Computed values

r2SCAN gives Sr2Te3 [P-1] a formation energy of -1.5 eV per atom.
PBEsol gives BN [F-43m] (+1% biaxial strain in the (111) plane) (remark: without LO-TO splitting) a highest zone-center phonon frequency of 1046 cm⁻¹. In experiments on unstrained BN (zinc blende (cubic), F-43m), the highest zone-centre phonon is 1056 cm⁻¹ (Raman scattering).
r2SCAN gives Pb7S3Se3Te [R3m] ((0001) in-plane biaxial strain of -1%) an energy relative to the unstrained cell of 1.480 meV/atom and a mean in-plane stress, positive in tension of -0.788 GPa.
PBEsol predicts that Sr2CdGeN [P2_1/m] has a density of states within about 0.2 eV of the Fermi level of 0.452 states/eV per atom, a shear modulus (Hill average) of 25.71 GPa, a Young's modulus (Hill average) of 65.50 GPa, a Poisson's ratio (Hill average) of 0.274, a longitudinal speed of sound in a polycrystal of 4.011 km/s and a transverse speed of sound in a polycrystal of 2.239 km/s.
r2SCAN predicts that Na2LiWO3F3 [R3] has a volume of 12 Å³ per atom.
Stillinger-Weber (force field) predicts that Cd3Hg3Se5Te [P3m1] has a volume of 29 Å³ per atom.
PBEsol predicts that CeNF [R-3m] (in the ThNF lattice) has a calculated band gap of 0.9 eV.
r2SCAN+D3(BJ) predicts that VTiNbS6 [R3] (in the VHfNbS6 lattice) has a net magnetic moment of 0.2 μB per atom.
PBEsol predicts that Co2WGe3 [P-4m2] (in the Co2WSi3 lattice) has a bulk modulus of 266 GPa.
PBEsol predicts that Hf5C4N [Immm] has a calculated band gap of 0.0 eV.
PBEsol gives IrCo3 [Imm2] a net magnetic moment of 1.3 μB per atom.
PBEsol gives Cu3ZnAl2 [Immm] a density of states within about 0.4 eV of the Fermi level of 0.190 states/eV per atom.
AM05 gives MgPtAu6 [I4/mmm] a density of states within about 0.2 eV of the Fermi level of 0.317 states/eV per atom.
rVV10 gives ZrW2Se8 [P-3m1] a volume of 30 Å³ per atom.
r2SCAN+D3(BJ) gives Mg4BC [P-3m1] (P-3m1 atomic arrangement with 100% mixed pairs) a density of states within about 0.4 eV of the Fermi level of 0.274 states/eV per atom.
GW (G0W0 from r2SCAN) gives ordered Ga0.25Al0.75P [Pmm2] ((100) in-plane biaxial strain of -1.5%) a calculated band gap of 2.3 eV.